Calculated properties

monoclinic VNbO4 (P21/c, monoclinic) | SevenNet-0 (machine-learned potential) | volume: 11.7 Å³ per atom
Cd2SSe (Pmn21), (100) surface, 8.4 Å film | LAK (remark: doubtful: it includes the strain energy of another functional's geometry) | surface energy: 0.44 J/m²
tetragonal SrAuSi3 (I4mm, tetragonal) | DFT-PBEsol | density of states within about 0.4 eV of the Fermi level: 0.271 states/eV per atom
α′-gallium sesquisulfide (Cc, monoclinic) | DFT-PBE | formation energy: -0.67 eV per atom [lab value: formation enthalpy -122.8 kcal/mol (298 K)]
orthorhombic CaZrGa2Pb2 (Amm2, orthorhombic) | PET-MAD-S 1.6 (machine-learned potential) | formation energy: -0.32 eV per atom
(11-20)-oriented trigonal Si2CGe surface (P3m1, trigonal), 8.5 Å film | DFT-PBEsol | mean distance to the nearest neighbour: 2.002 Å | distance between the film's outermost nuclei: 8.312 Å | shortest distance between two atoms: 1.820 Å
cubic Laves phase CaAl2 | DFT-PBE | density of states within about 0.4 eV of the Fermi level: 0.513 states/eV per atom
(100)-oriented orthorhombic InGaAsSb surface (Pmm2, orthorhombic), 10.9 Å film | DFT (LDA) | calculated smallest direct gap: 0.327 eV
tetragonal Rb2ClF (P4/mmm, tetragonal) | LAK (remark: doubtful: the cell and its end members may not have kept one structure) | energy of mixing from RbF and RbCl in the Fm-3m structure: 119.7 meV/atom
Hf2WTi2C5 (R3m), B substituting for C (site 1 of 5), 20% B | DFT-PBEsol | lattice constant a: 3.144 Å | lattice constant c: 38.88 Å | mean distance from the doped site to its 6 nearest neighbours: 2.301 Å | change in volume per atom: 2.077 %
W4Mo3 (I4/mmm), neutral W vacancy (next to 4 Mo and 4 W), 35-atom cell, W-rich | r2SCAN+SOC (remark: doubtful: it includes the strain energy of another functional's geometry) | formation energy: 3.43 eV
CdCuGe (Ima2), As substituting for Ge, 1 in 8 | DFT-PBEsol | lattice constant a: 5.052 Å | lattice constant b: 6.319 Å | lattice constant c: 6.220 Å | mean distance from the doped site to its 4 nearest neighbours: 2.621 Å | change in volume per atom: 0.200 %
(10-10)-oriented trigonal Pb3SeTe2 surface (P-3m1, trigonal), 7.9 Å film | HSE06@PBE | electron affinity: 3.95 eV
(11-20)-oriented rhombohedral GaIn3As4 surface (R3m, rhombohedral), 4.3 Å film | HSE06+D3(BJ)-ATM | electron affinity: 3.45 eV
orthorhombic Co2NiSi6 (Immm, orthorhombic) | DFT-PBE | density of states within about 0.2 eV of the Fermi level: 0.243 states/eV per atom
trigonal HfSSe (P3m1, trigonal), atomically thin sheet, 2 layers | HSE06@PBE | calculated band gap: 1.46 eV
tetragonal Lu2Pd2In (P4/mbm, tetragonal) | LDA (VWN) (remark: doubtful) | density of states within about 0.2 eV of the Fermi level: 0.567 states/eV per atom
monoclinic CrMo3FeCoB4 (Pm, monoclinic) | DFT-PBE | formation energy: -0.41 eV per atom
monoclinic Ge2SSe (P21/m, monoclinic) | HSE06@PBE | calculated band gap: 1.51 eV [lab value: Ge2SSe (alloy, Pnma): band gap 1.38 eV (polarised absorption and photoreflectance)]
(11-20)-oriented trigonal MgCdSSe surface (P3m1, trigonal), 4.2 Å film | SevenNet-0 (machine-learned potential) | surface energy: 0.31 J/m²
tetragonal TaMoGe2Si2 (I41md, tetragonal) | DFT-PBE | volume: 15.0 Å³ per atom
trigonal SnSSe (P-3m1, trigonal), Ta at the Sn position (Ta(Sn)), under -0.8% of biaxial strain in the (0001) plane (on the ordered crystal's own axes), 25% Ta | PBE+D3(BJ) | lattice constant a: 3.725 Å | lattice constant c: 11.70 Å | mean distance from the doped site to its 6 nearest neighbours: 2.596 Å | change in volume per atom: -1.389 %
wurtzite magnesium telluride (P63mc, hexagonal) | PET-OMAD-S (machine-learned potential) | formation energy: -0.83 eV per atom [lab value: formation enthalpy -208 kJ/mol (powder, tabulated experimental enthalpy)]
(001)-oriented B20 cobalt monosilicide surface (P213, cubic), 4.4 Å film | DFT-PBEsol | work function: 4.62 eV [lab value: CoSi (P213): work function 4.87 eV (polycrystal)]
tetragonal MgSc2Ga2 (P4/mbm, tetragonal) | r2SCAN+rVV10 | density of states within about 0.2 eV of the Fermi level: 0.626 states/eV per atom
corundum-type indium(III) sulfide | hybrid DFT (HSE06) | calculated band gap: 1.25 eV [lab value: In2S3 (β, I41/amd): band gap 2.1 eV (indirect)]
rhombohedral Sc2InGaO6 (R3, rhombohedral), Sn at the Ga position (Sn(Ga)), 1 in 4 | DFT-PBE (remark: doubtful: it includes the strain energy of another functional's geometry) | substitution energy: 1.99 eV
(001)-oriented cubic metallic lead surface (Fm-3m, cubic), 12.3 Å film | DFT-PBEsol | surface energy: 0.44 J/m² [lab value: Pb (Fm-3m): mean surface energy 0.56 J/m² (generally measured just below the melting point)]
Si3CSn2 (Imm2) | PET-OMat-S (machine-learned potential) | formation energy: 0.44 eV per atom
Li2Ca (Fd-3m) | DFT-PBEsol | density of states within about 0.4 eV of the Fermi level: 0.778 states/eV per atom
tetragonal CoNiCuAl (I-4m2, tetragonal) | DFT (r2SCAN) | density of states within about 0.4 eV of the Fermi level: 0.740 states/eV per atom | spin polarisation near the Fermi level: -52.93 % | largest spin moment on one atom: 1.555 μB
CaAg, film, in (001) orientation,, about 14 Å thick, with Ga for the outermost Ag | DFT-PBEsol | work function: 3.23 eV